Calculated properties

MnNiF6 (space group R-3)
functional: PBEsol
largest local spin magnetic moment μ_spin: 2.583 μ_B

orthorhombic SrZrO3 (space group Pnma), Bi_Sr, 1/8 substitution
functional: PBE0
remark: doubtful: the result may have an error that comes from the set-up or the analysis
largest local spin magnetic moment μ_spin: 0.190 μ_B

Ga2MnWO8 (space group Cmmm), Hg_Ga, 1/8 substitution
functional: HSE06
largest local spin magnetic moment μ_spin: 2.956 μ_B

ordered VSnS1.5Se2.5 (space group Cm), free-standing 2D crystal, 1-layer-thick film
functional: HSE12s
largest local spin magnetic moment μ_spin: 1.657 μ_B

Ni4ZnO5(001) surface (space group Immm), thickness t = 14.6 Å
functional: r2SCAN
remark: not the ground state
largest local spin magnetic moment μ_spin: 1.695 μ_B

AgTl2VCl6, (10-10)-oriented slab, thickness ≈ 12 Å, indices referred to the ordered cell, I substituted for the outermost Cl
functional: HSE06
largest local spin magnetic moment μ_spin: 1.823 μ_B

KCrO2 (space group C2/m), Sn_Cr, 1/8 substitution
functional: r2SCAN
largest local spin magnetic moment μ_spin: 2.884 μ_B

LaMoO4(010) surface (space group C2/c), thickness t = 11.4 Å
functional: HSE06
largest local spin magnetic moment μ_spin: 1.200 μ_B

In4Ga2AlP7 (space group R3m), V_In^{×} (site 4 of 4), 42-atom supercell
functional: LDA
largest local spin magnetic moment μ_spin: 0.211 μ_B

SrNi4O8 (space group R-3m)
functional: r2SCAN+rVV10
largest local spin magnetic moment μ_spin: 1.686 μ_B

LiCoPO4 (space group C2/c)
functional: GAM
largest local spin magnetic moment μ_spin: 2.639 μ_B
experiment: LiCoPO4 (Pnma): ordered moment 3.54 μB (for Co, at a low temperature, by neutron diffraction, on a single crystal)

CsVMo2O8(10-10) surface (space group P-3m1), thickness t = 4.9 Å
functional: HISS
largest local spin magnetic moment μ_spin: 0.397 μ_B

double perovskite Ca2CrSbO6(010) surface, thickness t = 11.0 Å
functional: r2SCAN
largest local spin magnetic moment μ_spin: 2.466 μ_B

CuCr4AlSe8 (space group F-43m)
functional: LDA
largest local spin magnetic moment μ_spin: 2.766 μ_B

Mg4CuO5(110) surface (space group I4/mmm), thickness t = 6.3 Å
functional: HSEsol
largest local spin magnetic moment μ_spin: 0.769 μ_B

NiTaO4 (space group I41md)
functional: LDA+U
largest local spin magnetic moment μ_spin: 1.032 μ_B

BaCuP2O7 (space group P-1)
functional: HLE16
largest local spin magnetic moment μ_spin: 0.539 μ_B

Mg2NiBr6 (space group C2/m)
functional: rVV10
largest local spin magnetic moment μ_spin: 1.421 μ_B

Hf2CrN3(001) surface (space group Immm), thickness t = 4.6 Å
functional: r2SCAN
largest local spin magnetic moment μ_spin: 2.549 μ_B

Li2EuGeS4 (space group I-42m)
functional: r2SCAN
largest local spin magnetic moment μ_spin: 6.911 μ_B

ErSCl (space group Pmmn)
functional: BEEF-vdW
largest local spin magnetic moment μ_spin: 2.720 μ_B

CuZnP2O7 (space group C2/c)
functional: PBEsol
largest local spin magnetic moment μ_spin: 0.648 μ_B

CuFeBr3I (space group P1), Se_Br (site 2 of 3), 1/12 substitution
functional: r2SCAN
largest local spin magnetic moment μ_spin: 3.758 μ_B

BaYb2NiO5, (100)-oriented slab, ~7 Å thick, outermost Ni replaced by Pt
functional: MGGAC
remark: 4f moments left out
largest local spin magnetic moment μ_spin: 1.600 μ_B